First-principles data

Within TASK, BaZrF$_6$ (barium hexafluorozirconate) [Fm$\bar{3}$m, no. 225] is found to have a photon energy at which the absorption coefficient reaches 10 μm⁻¹ of 9.171 eV, a reflectance at 589 nm of 1.864 %, an index of refraction n for 589 nm light of 1.316, an extinction coefficient κ (λ = 589 nm) of 0.000, an index of refraction n for 193 nm light of 1.390 and an extinction coefficient κ (λ = 193 nm) of 0.000. RuNiCo [P3m1, no. 156] was studied in PBEsol, where its density equals 10.48 g/cm3, its average nearest-neighbor distance equals 2.483 Å, its cell length a equals 2.558 Å, its c lattice constant equals 6.115 Å and its mean bond length between the Ru site and its 12 nearest neighbours equals 2.550 Å. Within PET-OMAD-S+D3(BJ) (machine-learned potential), C$_3$Br$_6$ [P$\bar{1}$, no. 2] is found to have a volume per atom of 23.4 A^3/atom. Within r2SCAN, ZnY$_3$N [P4/mmm, no. 123] is found to have a formation energy per atom of -0.86 eV atom⁻¹. Ir$_2$Cu$_2$Ag$_2$Ni [P1, no. 1] (ordered, space group P1, 68% unlike pairs) was studied in r2SCAN+rVV10, where its DOS near E$_F$ (about ±0.4 eV) equals 1.012 states/eV per atom. ZnAuNi$_2$ [P4/mmm, no. 123] was studied in r2SCAN, where its magnetic moment per atom equals 0.18 μB per atom. B2 AlIr [Pm$\bar{3}$m, no. 221] was studied in WC (remark: doubtful), where its mean magnitude of the group velocity on the Fermi surface equals 3.979 10⁵ m/s. Within r2SCAN, Fe2Ga [P-3m1] is found to have a bulk modulus K of 159 GPa. Mg2Ru3O8 [C2/m] was studied in HSE06 (remark: doubtful), where its calculated bandgap equals 0.60 eV. Ge$_9$Si$_2$C [P3m1, no. 156] was studied in MACE-MPA-0 (machine-learned potential), where its formation energy per atom equals 0.21 eV atom⁻¹. Within PBEsol, BiAlS [Cmc2$_1$, no. 36] ((001) plane strained biaxially by -3%) is found to have a calculated bandgap of 0.00 eV. Within PET-OMat-S (machine-learned potential), In4P2AsSb [Pmm2] (remark: without LO-TO splitting) is found to have a highest Γ-point phonon frequency of 287 cm⁻¹. Within r2SCAN, Al$_4$NiPt$_2$Rh [Cmmm, no. 65] is found to have a formation energy per atom of -0.95 eV atom⁻¹. C$_{10}$H$_{12}$N$_2$ [P2$_1$/c, no. 14] (P = 1.5 GPa) was studied in HSE06+D3(BJ), where its calculated smallest direct gap equals 4.880 eV and its hole effective mass m$_h$* harmonically averaged over directions equals 1.532 m_e. C26H10F2N4S2 [P-1] (at 1 GPa) was studied in LDA (remark: doubtful), where its hole effective mass m$_h$* harmonically averaged over directions equals 2.008 m_e. ZrMo2O8 [P-3m1] (at 1.5 GPa) was studied in r2SCAN+rVV10, where its volume per atom equals 13.4 A^3/atom. Measurements on ZrMo2O8 (C2/c) at ambient pressure find a volume of 13.00 Å³/atom (diffraction). PbCd$_2$SiP$_4$ [I$\bar{4}$2m, no. 121] was studied in PBEsol, where its volume per atom equals 23.6 A^3/atom. LiCrS2 [P-3m1] was studied in HSE06 (remark: not the ground state), where its calculated bandgap equals 2.36 eV. Within r2SCAN, Cd6S2Se3Te [Cm] (+1.6% biaxial strain in the (001) plane) is found to have an E$_{strain}$ of 2.656 meV atom⁻¹ and a direction-averaged in-plane stress σ$_{ip}$ (positive for tension) of 0.919 GPa. Within GW (G0W0@PBE), CsCN$_5$O$_2$ [Cc, no. 9] (in the RbCN$_5$O$_2$ lattice) is found to have a calculated smallest direct gap of 6.186 eV. Within PBEsol, Al$_7$NiCo$_2$Ru$_4$ [C2/m, no. 12] is found to have a volume per atom of 12.5 A^3/atom. Al$_9$NiRu$_2$Ti$_4$ [P4mm, no. 99] (+1% uniaxial deformation along [001]) was studied in PBEsol, where its volume per atom equals 14.6 A^3/atom. Within PBEsol, YZn2In [Cmcm] is found to have a volume per atom of 19.6 A^3/atom. Within r2SCAN, NbHf$_3$O$_8$ [P$\bar{4}$m2, no. 115] ((001) plane strained biaxially by -2.25%) is found to have a cell length a of 3.478 Å, a c lattice constant of 10.40 Å, a density of 9.982 g/cm3, an average nearest-neighbor distance of 2.022 Å, a shortest bond length from Hf to its first coordination sphere of 2.026 Å and a maximum distance from Hf to its first-shell neighbors of 2.027 Å. Within r2SCAN, W$_3$Al$_2$ [R$\bar{3}$m, no. 166] is found to have a DOS near E$_F$ (about ±0.2 eV) of 0.474 states/eV per atom. ordered MgSn$_{0.5}$Si$_{0.5}$N$_2$ [I$\bar{4}$, no. 82] was studied in MACE-MPA-0 (machine-learned potential), where its volume per atom equals 12.6 A^3/atom. Within HSE06, GeSi7C2 [Imm2] (+0.75% shear strain between [010] and [001]) is found to have a calculated bandgap of 0.00 eV. SrCu2O3 [Pmmn] was studied in PBEsol, where its maximum distance from Sr to its first-shell neighbors equals 2.631 Å. SrSbS$_4$ [P$\bar{1}$, no. 2] was studied in LDA, where its hole effective mass m$_h$* harmonically averaged over directions equals 1.139 m_e. V$_3$Mg$_2$O$_8$ [C2/m, no. 12] ((001) biaxial strain, ε$_∥$ = +3%, ε$_⊥$ = 0) was studied in r2SCAN, where its magnetic moment per atom equals 0.08 μB per atom. Within PBE0, AuKSe$_2$O$_8$ [P$\bar{1}$, no. 2] is found to have a calculated bandgap of 4.61 eV. Within r2SCAN+rVV10+SOC, Bi$_2$FeNb$_6$ [P$\bar{6}$2m, no. 189] ((11$\bar{2}$0) plane strained biaxially by -1.5%) is found to have a DOS near E$_F$ (about ±0.2 eV) of 0.702 states/eV per atom.